crystal & space group & case & lab value & functional & remark & result \\
\hline
cubic Ca₆In₂O & Fm-3m & - & - & HSE06 & - & volume per atom 27.9 A^3/atom \\
orthorhombic ZrTaTi₂Si₄ & Pmmm & - & - & r2SCAN & - & calculated VBM–CBM gap 0.00 eV \\
monoclinic InB₃NP₃ & Pm & 12 GPa & - & SOGGA & - & volume per atom 11.2 A^3/atom \\
trigonal VSn₃S₇Se & P3m1 & - & - & MVS & - & density of states N(E) averaged over approximately EF ± 0.4 eV 0.283 states/eV per atom; spin polarisation near the Fermi level 81.68 %; highest spin moment of any atom 1.410 μ_B \\
tetragonal TiFe₂CoNi & P4mm & - & - & PBEsol & - & volume per atom 11.9 A^3/atom \\
rhombohedral TiTaRuCo₃ & R3m & - & - & mBEEF & doubtful: it includes the strain energy of another functional's geometry & heat of formation -0.17 eV per atom \\
tetragonal Rb₂SBr₄ & I4/mmm & sheared by +1.5% between the [100] and [001] axes & - & PBEsol & doubtful & electron effective mass 0.64 m_e \\
cubic SnTiBr₆ & Fm-3m & - & - & rSCAN & - & volume per atom 40.0 A^3/atom \\
LiVRuSi & F-43m & on the lattice of LiTaRuSi & - & PBEsol & - & bulk modulus K 123 GPa \\
rhombohedral Hf₅Bi₂N₃ & R-3m & - & - & vdW-DF2 & - & heat of formation -0.78 eV per atom \\
orthorhombic ordered PbS₀.₂₅Se₀.₅Te₀.₂₅ & Cmme & - & - & PET-MAD-S 1.6 (machine-learned potential) & - & highest Gamma-point phonon wavenumber of the calculated cell 163.5 cm⁻¹; relative energy E_rel (reference: I-4m2 ordering) -4.945 meV per atom \\
tetragonal Hf₅Ga₃ & P4/mmm & - & Hf5Ga3 (P63/mcm): formation enthalpy -360 kJ/mol, or -0.47 eV per atom (give or take 0.022, by direct synthesis calorimetry) & PBEsol & - & heat of formation -0.35 eV per atom \\